Computed values

Compound & Symmetry & System & Method & Remark & Result & measured \\
\hline
SnZnS2 & R-3m & +3% uniaxial strain along [0001] & rev-vdW-DF2 & - & volume 25.5 Å³/atom & - \\
cubic potassium metatantalate & - & -1% (001) biaxial strain & PBE0 & - & calculated smallest direct gap 4.856 eV & unstrained KTaO3 (Pm-3m): smallest direct gap = 4.35 eV (single crystal, spectroscopic ellipsometry) \\
CoZnO$_{2}$ & P3m1 & - & PET-OMat-S (machine-learned potential) & - & bulk modulus 133 GPa & - \\
Al$_{3}$PAs$_{2}$ & P3m1 & - & GFN1-xTB (tight binding) & - & elastic constant C44 26.49 GPa; Poisson's ratio (Hill average) 0.303; Vickers hardness (empirical estimate) 4.690 GPa; longitudinal speed of sound in a polycrystal 5.710 km/s; transverse speed of sound in a polycrystal 3.037 km/s; elastic Debye temperature 363.3 K & - \\
RuCoNi$_{2}$Si$_{8}$ & P2/m & +2.4% (001) biaxial strain & PET-OMat-S (machine-learned potential) & - & energy relative to the unstrained cell 10.89 meV/atom; mean in-plane stress, positive in tension 5.295 GPa & - \\
ScAlB$_{2}$N$_{4}$ & P3m1 & - & r²SCAN & - & hole mass (harmonic mean over directions) 0.812 m_e & - \\
BiSb$_{3}$SeTe$_{5}$ & R3m & +2% (0001) biaxial strain & MACE-MPA-0+D3(BJ) (machine-learned potential) & - & volume 31.6 Å³/atom & - \\
GaP & P63mc & on the lattice of InP & HSE03 & - & calculated smallest direct gap 0.384 eV & unstrained GaP (phase not stated): smallest direct gap = 2.76 eV (first direct optical transition) \\
berlinite (AlPO4) & P3121 & at 5 GPa & r²SCANh & - & calculated band gap 7.67 eV & AlPO4 (phase not stated) at ambient pressure: optical gap = 8.1 eV \\
CaCl$_{2}$ (calcium dichloride) & Fm$\bar{3}$m & biaxially strained by +3% in the (001) plane, cell otherwise fixed & SevenNet-l3i5+D3(BJ) (machine-learned potential) & - & energy relative to the unstrained cell 14.77 meV/atom; mean in-plane stress, positive in tension 2.993 GPa & - \\
zinc-blende GaAs & F-43m & -2% biaxial strain in the (110) plane & MACE-MPA-0 (machine-learned potential) & - & lowest optical phonon at the zone centre (negative if imaginary) 254.0 cm⁻¹ & - \\
HgMnS$_{2}$ & Cm & -0.8% (001) biaxial strain & RPBE & - & net moment 0.00 μB/atom & - \\
Cu$_{2}$InAlO$_{4}$ & C2/m & - & PBEsol & - & mean electron mass 0.52 m_e & - \\
Al$_{4}$AsSb$_{2}$P & Pm & - & PBE & - & mean electron mass 0.12 m_e & - \\
Ta$_{2}$O$_{5}$ (ditantalum pentoxide) & Cmmm & -2% (100) biaxial strain & PBE & without LO-TO splitting & top optical phonon 869 cm-1 & - \\
TiVO$_{4}$ & Cmmm & - & r²SCAN & doubtful: it includes the strain energy of another functional's geometry & energy of formation -2.95 eV/atom & - \\